formula; symmetry; method; result; lab value
BaMg(CO₃)₂; R3̄; r2SCAN; calculated minimum direct band gap 4.98 eV; -
Sb₃AsO₆; P2₁; HSE06; calculated minimum direct band gap 3.21 eV; -
CdZn3S4; P-43m; HSE06; calculated minimum direct band gap 2.94 eV; Cd0.25Zn0.75S (alloy, P63mc): band gap 3.2 eV (film, optical absorption)
Ba₂MgZnS₄; Cm; r2SCAN+rVV10; calculated minimum direct band gap 2.62 eV; -
Zn₂InGe₂As₅; C222₁; HSE06; calculated minimum direct band gap 0.92 eV; -
Rb₄Na₂Zn₂O₅; C2/m; HSE06; calculated minimum direct band gap 2.99 eV; -
Ba₂PCl; R3̄m; HSE06; calculated minimum direct band gap 1.83 eV; -
CaI₂; P3̄m1; HSE06+D3; "calculated minimum direct band gap 5.24 eV; mass per unit volume 4.27 g/cm3; decomposition energy (negative if stable) -694 meV/atom"; density 3.96 g/cm³ (288 to 298 K)